Computed values

| formula | symmetry | system | method | result | expt. |
|---|---|---|---|---|---|
| Bi2Se3O10 | C2/c | -1.2% biaxial strain in the (001) plane | GGA-PBE | lattice constant a 15.97 Å; lattice constant b 7.787 Å; lattice constant c 8.140 Å; density 5.752 g/cm³; mean distance to the nearest neighbour 1.788 Å; shortest distance from Bi to its first shell of neighbours 2.246 Å | Bi2Se3O10 (C2/c): b = 7.438 Å (single crystal, 173 K, single-crystal X-ray diffraction, on the paper's own axes) |
| C4Fe11Lu3 | P6/mmm, hexagonal | - | GGA-PBE | lattice constant a 5.032 Å; lattice constant c 9.482 Å | - |